Calculated properties

1. MgZn3O4 (space group P3m1), +0.8% biaxial strain in the (0001) plane: DFT (r2SCAN) theoretical band gap 1.67 eV; vs experiment: MgZn3O4 (alloy, P63mc): band gap 3.83 eV (film, optical absorption)
2. NaScF4 (space group R-3m, #166): DFT (PBEsol) elastic constant C33 85.59 GPa, elastic constant C44 36.27 GPa, Poisson's ratio (Hill average) 0.281, longitudinal speed of sound in a polycrystal 5.800 km/s, transverse speed of sound in a polycrystal 3.199 km/s, elastic Debye temperature 461.8 K
3. Al4Sb3As (space group Amm2): PET-OMAD-S (machine-learned potential) volume 27.5 Å³/atom
4. WMoO6 (space group P4cc, #103), biaxially strained by -2% in the (110) plane: DFT (PBEsol) volume 12.8 Å³/atom
5. Ag2SiF6 (space group Fm-3m, #225): DFT (PBEsol) lowest optical phonon at the zone centre (negative if imaginary) -91.41 cm⁻¹, mean electronic relative permittivity 2.705, long-wavelength refractive index (mean over directions) 1.645, birefringence (extraordinary less ordinary index) 0.000
6. InGaSeTe (space group P3m1, #156), shear strain of +1.8% between the [11-20] and [1-100] directions: PBE+D3(BJ) theoretical band gap 0.30 eV
7. Mg2Pb (space group Fm-3m), -1.5% biaxial strain in the (001) plane: DFT (LDA) (remark: doubtful: the k-mesh, or the interpolation on it, may be too coarse) density of states within about 0.2 eV of the Fermi level 0.111 states/eV per atom
8. L12-ordered Cu3Ag: EAM (force field) longitudinal speed of sound in a polycrystal 4.753 km/s, transverse speed of sound in a polycrystal 2.289 km/s, elastic Debye temperature 323.6 K
9. FeZn13 (space group C2/m, #12): DFT (PBE) volume 14.6 Å³/atom; vs experiment: volume 14.66 Å³/atom (293 K, diffraction)
10. La5Bi3 (space group P63/mcm): revPBE volume 35.8 Å³/atom
11. InAlN2 (space group P3m1): hybrid DFT (HSE06) theoretical band gap 1.73 eV; vs experiment: Al0.5In0.5N (alloy, wurtzite, P63mc): optical gap 2.56 eV (film, sputtered on sapphire, degenerate n-type 10^20-10^21 cm-3, Burstein-Moss shifted)
12. Fe3CoB4 (space group Pm, #6), +2% [001] uniaxial strain, lateral dimensions fixed: DFT (PBEsol) density of states within about 0.2 eV of the Fermi level 0.699 states/eV per atom, spin polarisation near the Fermi level -72.02 %, largest spin moment on one atom 1.261 μB, energy relative to the unstrained cell 3.649 meV/atom, uniaxial stress, positive in tension 7.641 GPa